compound	symmetry	case	functional	cell volume per atom [Å³/atom]	observed
CaNiSi₂ (calcium nickel silicide)	Cmcm	-	r²SCAN	16.7	-
K5Cr8S16	R-3m	-	r²SCAN	22.2	-
Rb₂Ag₂TeS	Pmma	-	HSE06+D3	27.2	-
BeRe₃N₆ (beryllium rhenium nitride)	Cmc2₁	-	r²SCAN	10.4	-
AgBeAlTe₃ (silver beryllium aluminum telluride)	Cc	-	r2SCAN+rVV10	27.4	-
TiGe2N4	P21/m	-	r²SCAN	12.9	-
Ca₈Ge₁₅MoO₄₀	Pm	-	r2SCANh	10.8	-
IrSi3As3	Cm	-	HSE06	18.3	-
InCl (indium chloride)	F4̄3m	-	r2SCAN+rVV10	42.9	InCl (P213): volume 29.56 Å³/atom (diffraction)
Ca15HgO16	Im-3m	-	r²SCAN	13.8	-
AlNbN₂ (aluminum niobium nitride)	P6₃/mmc	-	r2SCANh	9.4	-
SrCaAl₄Te₈ (strontium calcium aluminum telluride)	P422	-	r2SCAN+rVV10	32.2	-
TlCrReO₈ (thallium chromium rhenium oxide)	P3̄	-	r2SCAN+rVV10	16.0	-
NaBiS₂ (sodium bismuth sulfide)	Fd3̄m	-	r2SCAN+rVV10	23.4	-
Ti₃Ga₂B₄ (titanium gallium boride)	P3̄m1	-	r²SCAN	11.4	-
WMn3B4	Pm	-	r²SCAN	9.1	-
RbHf₂Ti₃C₄O₂	P3̄m1	-	r²SCAN	12.1	-
Sc3Hf4N8	R-3m	no spin	r2SCAN+rVV10	11.7	-
Nb₃Sn₂C₂ (niobium tin carbide)	R3̄m	-	r²SCAN	15.6	-
TaNb₂N₃ (tantalum niobium nitride)	P6̄	-	r²SCAN	11.4	-
Sc₄GeP₃	Pm3̄m	-	r²SCAN	19.3	-
ScHf11N16	P2	-	r2SCANh	10.8	-
CsGaTe₂ (cesium gallium telluride)	C2/c	-	r²SCAN	42.0	-
Ca₂Cu₃TaO₆ (calcium copper tantalum oxide)	C2/m	-	r²SCAN	14.2	-
Ti3TaRu3Cu2	I4mm	-	r²SCAN	14.3	-
Ta₂Si (tantalum silicide)	I4/mcm	-	r2SCAN+rVV10	15.9	-
GaBF₄	P2₁3	-	r²SCAN	14.6	-
GaPHF	P-3m1	-	r2SCAN+rVV10	17.2	-
IrNb₃Mo₂Te₈ (iridium niobium molybdenum telluride)	P1	-	r2SCAN+rVV10	26.5	-
TlYTeSe	P21/m	-	r2SCAN+rVV10	31.3	-
AlB2-type YB₂	-	-	r²SCAN	12.2	volume 12.12 Å³/atom (diffraction)
Ru₆PdPt₆Cu₃Au₅	Cm	-	r²SCAN	14.8	-